Simulation summary

crystal & space group & case & method & result & lab value \\
\hline
IrS$_{2}$ & #60 & - & DFT (r2SCAN) & density 8.48 g/cm³; energy above competing phases 111 meV/atom; cohesive energy 4.75 eV/atom; states at Fermi level 0.64 per eV per atom & IrS2 (Pnma): cohesive energy 4.77 eV per atom; IrS2 (orthorhombic, Pnma): density 8.43 g/cm³ \\
MgCoGe2 & Cmcm & - & a learned potential, on a structure that the potential relaxed and DFT didn't & volume by a learned potential, on a structure that it relaxed and DFT didn't 15.15 Å³ per atom; formation energy by a learned potential, on a structure that it relaxed and DFT didn't -0.209 eV per atom; energy above rivals by a learned potential, on a structure that it relaxed and DFT didn't 49 meV per atom & - \\
P$_{4}$S$_{14}$ & #1 & - & r2SCAN+D4 & volume 27.8 Å³ per atom & - \\
CaNi$_{2}$MnO$_{6}$ & #5 & - & DFT (r2SCAN) & volume 11.6 Å³ per atom & - \\
CsAuBi & #74 & - & r2SCAN+rVV10 & density 8.23 g/cm³; energy above competing phases -26 meV/atom; cohesive energy 2.81 eV/atom; states at Fermi level 0.04 per eV per atom & - \\
Fe$_{2}$GeO$_{5}$ & #141 & - & r2SCAN+U & net magnetic moment 0.00 μB per atom & - \\
Cs$_{3}$Bi & #225 & - & DD-RSH-CAM with spin-orbit coupling & theoretical excess of the least direct gap over the band gap by DD-RSH-CAM 0.45 eV & - \\
Ti$_{2}$Cd$_{5}$Al$_{2}$B$_{2}$ & #187 & - & DFT (r2SCAN) & net magnetic moment 0.00 μB per atom & - \\
HgSc2Se4 & #164 & - & r2SCAN+rVV10 & net magnetic moment 0.00 μB per atom & - \\
Tl$_{2}$Pb$_{2}$Te$_{3}$ & #43 & pair: Pb Tl & a learned potential & cost of the cheapest exchange of two atoms by a learned potential, in cells that it relaxed and DFT didn't 0.19 eV; height of the lowest other order in the smallest cells, or in any if it lies clearly below the crystal, by a learned potential, in cells that it relaxed and DFT didn't 1 meV per atom & - \\
NaLiBe$_{2}$N$_{2}$ & #20 & - & r2SCAN+rVV10 & shear modulus 39 GPa; Young's modulus 98 GPa & - \\
full-Heusler Ni$_{2}$ZrSn & - & - & DFT-PBE & volume 15.7 Å³ per atom & volume 15.38 Å³/atom (diffraction) \\
yavapaiite-type BaGe(PO$_{4}$)$_{2}$ & #12 & - & hybrid DFT (HSE06) & volume 13.2 Å³ per atom & volume 12.95 Å³/atom (293 K, diffraction) \\
GePO2F5 & #24 & - & DFT (r2SCAN) & volume 15.6 Å³ per atom & - \\
CaFeO$_{2}$ & #115 & - & r2SCAN+U+rVV10 & density 4.30 g/cm³ & - \\
Ba(OH)$_{2}$·H$_{2}$O & #6 & - & r2SCAN+rVV10 & density 3.83 g/cm³; energy above competing phases 23 meV/atom; cohesive energy 4.15 eV/atom & Ba(OH)2(H2O) (phase not stated): density 3.743 g/cm³ (298 K) \\